N at the O position (site 5 of 6) in Zn₅MgO₆ [Cm] (16.7% N) was studied in GGA-PBE (remark: doubtful), where its total spin moment per cell equals 0.093 μB and its largest local spin magnetic moment μ_spin equals 0.052 μB. TiS₃ (titanium trisulfide) [P2₁/m] was studied in PBE+D3(BJ), where its bulk modulus B equals 47 GPa. titanium dioxide (anatase) was studied in r²SCAN, where its elastic stiffness constant C44 equals 50.44 GPa, its Poisson's ratio νH in the Hill approximation equals 0.359, its polycrystalline longitudinal elastic wave velocity vl equals 8.527 km/s, its transverse elastic wave velocity in the polycrystal equals 3.998 km/s and its θD from the mean sound velocity equals 595.4 K. Experiment gives TiO2 (phase not stated) a longitudinal speed of sound of 9.26 km/s (298 K) and a transverse speed of sound of 5.15 km/s (isotropic average). Experiment gives TiO2 (rutile, P42/mnm) a Poisson's ratio of 0.28 and a Debye temperature of 726 K (derived from elastic constants). Within DFT-LDA, a 2D form of PbSe (lead selenide) [Cmcm] (3 layers) is found to have a conduction band minimum below the vacuum level of 3.89 eV. As measured, PbSe (Fm-3m) has an electron affinity of 4.2 eV. thallium indium disulfide-II was studied in GGA-PBE, where its theoretical lowest direct bandgap equals 1.107 eV. In experiments on TlInS2 (layered, C2/c), the smallest direct gap is 2.58 eV (10 K, absorption and reflection spectroscopy). monoclinic gallium oxide(100) (17.9 Å film) was studied in r²SCAN, where its average distance from each atom to its closest neighbor equals 1.868 Å, its extent of the slab's atomic coordinates along the surface normal equals 16.04 Å and its minimum distance between any two atoms equals 1.830 Å. NiAs-type molybdenum mononitride(10-10) (7.5 Å film) was studied in DFT-LDA, where its γ_surf equals 1.87 J/m2. Within GGA-PBEsol, Sn at the Sb position (site 2 of 2) in β-antimony telluride (1 in 12) is found to have a substitution energy of -0.31 eV. zinc-blende indium phosphide(110) (4.2 Å film) was studied in HSE06@PBE, where its ionization energy equals 5.82 eV. Experiment gives it an ionisation energy of 5.85 eV ((110) face, photoemission). SnPb₂Se₃(11-20) [P-3m1] (4.3 Å film) was studied in RPBE, where its ionization energy equals 4.46 eV. CaFe2PAs [I4mm] was studied in SevenNet-l3i5 (machine-learned potential), where its bulk modulus B equals 87 GPa. Within RPBE, VTiBe₄ [F-43m] is found to have a DOS near EF (about ±0.4 eV) of 0.591 states/eV per atom, a spin polarisation near the Fermi level of -38.22 % and a largest local spin magnetic moment μ_spin of 1.399 μB. AlGa₂As₂Sb [P3m1] was studied in r²SCAN, where its cell parameter a equals 4.125 Å and its c lattice constant equals 10.09 Å. Within GGA-PBE, the (001) surface of Au [Im-3m] (5.0 Å film) is found to have a work function Φ of 4.88 eV. Measurements on Au (fcc, Fm-3m) find a work function of 5.47 eV (single crystal, (001) face). Within DFT-LDA, rutile HfO2 [P42/mnm] is found to have a cell volume per atom of 12.1 Å³ per atom. Experiment gives HfO2 (P21/c) a volume of 11.53 Å³/atom (diffraction). S at the N position (next to 3 Sc and 3 Y) in AlScYN₃ [P3m1] (1 in 12) was studied in PW91 (remark: doubtful: it includes the strain energy of another functional's geometry), where its substitution energy equals 1.52 eV. Within GGA-PBE, Te at the Se position in Mg₄P₂Se [P4/mmm] (1 in 4) is found to have a DOS near EF (about ±0.4 eV) of 0.415 states/eV per atom. Within PET-OMat-S (machine-learned potential), TiCs₂Cl₃Br₃ [R3m] is found to have an elastic stiffness constant C44 of 3.82 GPa. InZrHf₆N₈ [Fm-3m] was studied in GGA-PBEsol, where its mass density equals 12.49 g cm⁻³, its average distance from each atom to its closest neighbor equals 2.255 Å, its cell parameter a equals 9.039 Å, its average distance from Zr to its 6 nearest neighbors equals 2.273 Å and its average distance from In to its 6 nearest neighbors equals 2.246 Å. ZnHgCd₃Te₅(11-20) [R3m] (6.9 Å film) was studied in GGA-PBE, where its theoretical lowest direct bandgap equals 1.280 eV. Within GGA-PBEsol, TaVO₄(100) [I-4m2] (5.8 Å film) is found to have a γ_surf of 1.05 J/m2. Within GGA-PBEsol, ZrSi₂N₄ [Pm] is found to have a cell volume per atom of 12.1 Å³ per atom. Within GGA-PBE, Heusler AlRu₂Ti(110) [Fm-3m] (17.0 Å film) is found to have a work function Φ of 4.38 eV. A neutral Ga self-interstitial in ordered In₀.₂Ga₀.₈N [I-4] (30-atom cell) was studied in DFT-LDA (remark: doubtful: the moment doesn't fit the electron count, so bands are partly filled on this k-mesh), where its total spin moment per cell equals 0.765 μB and its largest local spin magnetic moment μ_spin equals 0.079 μB.